DFT results

DFT (PBEsol) run on α-Ti (space group P63/mmc), at 10 GPa finished: unit-cell parameter a = 2.824 Å, c-axis length = 4.473 Å, calculated density = 5.147 g/cm^3, average nearest-neighbor distance = 2.768 Å, shortest Ti–neighbor distance in the first coordination shell = 2.768 Å, d_max from Ti to its first coordination shell = 2.824 Å [experiment: Ti (hcp, P63/mmc) at ambient pressure: a = 2.95, c = 4.67 Å; Ti (α, hexagonal, P63/mmc) at ambient pressure: density = 4.5 g/cm³]
DFT (PBEsol) run on Be (space group P63/mmc) finished: unit-cell parameter a = 2.255 Å, c-axis length = 3.568 Å, calculated density = 1.905 g/cm^3, average nearest-neighbor distance = 2.208 Å, average nearest-neighbor distance around Be (CN = 12) = 2.232 Å [experiment: a = 2.286, c = 3.583 Å (hcp, 291 K), density = 1850 kg/m³ (at STP)]
DFT (PBEsol) run on α-NiS (space group P6₃/mmc, #194) finished: unit-cell parameter a = 3.406 Å, c-axis length = 5.072 Å, calculated density = 5.916 g/cm^3, average nearest-neighbor distance = 2.340 Å [experiment: a = 3.439, c = 5.348 Å (NiAs type), density = 5.5 g/cm³ (NiAs type)]
DFT (PBEsol) run on BaSrAl₈ (space group Cmmm, #65) (remark: doubtful: the k-mesh, or the interpolation on it, may be too coarse) finished: unit-cell parameter a = 6.295 Å, c-axis length = 6.327 Å
DFT (PBEsol) run on KLiTe (space group P4/nmm, #129) finished: unit-cell parameter a = 4.779 Å, c-axis length = 7.651 Å, calculated density = 3.301 g/cm^3, average nearest-neighbor distance = 3.058 Å [experiment: a = 4.839 Å (Guinier X-ray powder diffraction)]
DFT (PBEsol) run on BN (space group F4̄3m, #216) finished: unit-cell parameter a = 3.607 Å, calculated density = 3.512 g/cm^3, average nearest-neighbor distance = 1.562 Å [experiment: a = 3.616 Å (c-BN, 298 K, X-ray structural analysis), density = 3.45 g/cm³ (cubic (borazon), single crystal)]
DFT (PBEsol) run on MgAuSb (space group F4̄3m, #216) finished: unit-cell parameter a = 6.451 Å, calculated density = 8.487 g/cm^3, average nearest-neighbor distance = 2.793 Å, average nearest-neighbor distance around Au (CN = 8) = 2.793 Å
DFT (r2SCAN) run on SiGe (space group Pmma, #51), -1% isotropic strain within the (001) plane finished: unit-cell parameter a = 3.882 Å, unit-cell edge length b = 3.887 Å, c-axis length = 5.583 Å, calculated density = 3.971 g/cm^3, average nearest-neighbor distance = 2.374 Å, shortest Si–neighbor distance in the first coordination shell = 2.358 Å
DFT (r2SCAN) run on YGa₂ (space group P6/mmm, #191), at a pressure of 2 GPa finished: unit-cell parameter a = 4.147 Å, c-axis length = 4.095 Å, calculated density = 6.216 g/cm^3, average nearest-neighbor distance = 2.647 Å, shortest Ga–neighbor distance in the first coordination shell = 2.395 Å, d_max from Ga to its first coordination shell = 2.395 Å [experiment: YGa2 (P6/mmm) at ambient pressure: a = 4.217, c = 4.111 Å (diffraction)]
DFT (PBEsol) run on AgCuAl (space group F4̄3m, #216) finished: unit-cell parameter a = 5.831 Å, calculated density = 6.647 g/cm^3, average nearest-neighbor distance = 2.525 Å
DFT (PBEsol) run on CsCl-type RuSi (space group Pm-3m) finished: unit-cell parameter a = 2.910 Å, calculated density = 8.703 g/cm^3, average nearest-neighbor distance = 2.520 Å [experiment: a = 2.9 Å (α, CsCl type), density = 8.5 g/cm³ (β, B2)]
DFT (PBEsol) run on B1 CaTe finished: unit-cell parameter a = 6.292 Å, calculated density = 4.471 g/cm^3, average nearest-neighbor distance = 3.146 Å, average nearest-neighbor distance around Ca (CN = 6) = 3.146 Å [experiment: a = 6.348 Å (rock-salt), density = 4.33 g/cm³ (B1)]
DFT (PBEsol) run on CaF₂ (space group Fm3̄m, #225), at a pressure of 4 GPa finished: unit-cell parameter a = 5.343 Å, calculated density = 3.399 g/cm^3, average nearest-neighbor distance = 2.314 Å, shortest Ca–neighbor distance in the first coordination shell = 2.314 Å, d_max from Ca to its first coordination shell = 2.314 Å, ΔV/V = -4.098 % [experiment: CaF2 (Fm-3m) at ambient pressure: a = 5.45 Å; CaF2 (cubic, Fm-3m) at ambient pressure: density = 3.18 g/cm³ (293 K)]
DFT (PBEsol) run on scheelite-type BaMoO₄ (space group I4₁/a, #88) finished: unit-cell parameter a = 5.576 Å, c-axis length = 12.61 Å, calculated density = 5.036 g/cm^3, average nearest-neighbor distance = 1.932 Å, average nearest-neighbor distance around Mo (CN = 4) = 1.776 Å [experiment: a = 5.56, c = 12.76 Å (scheelite), density = 4.975 g/cm³ (scheelite)]
DFT (PBEsol) run on AlBAs₂ (space group P4̄m2, #115), +2% isotropic strain within the (001) plane finished: unit-cell parameter a = 3.715 Å, c-axis length = 5.342 Å, calculated density = 4.227 g/cm^3, average nearest-neighbor distance = 2.234 Å, shortest Al–neighbor distance in the first coordination shell = 2.413 Å, d_max from Al to its first coordination shell = 2.413 Å
DFT (PBEsol) run on GeC (space group R-3m) finished: unit-cell parameter a = 3.221 Å, c-axis length = 16.37 Å, calculated density = 5.734 g/cm^3, average nearest-neighbor distance = 1.778 Å, shortest Ge–neighbor distance in the first coordination shell = 1.995 Å, d_max from Ge to its first coordination shell = 1.995 Å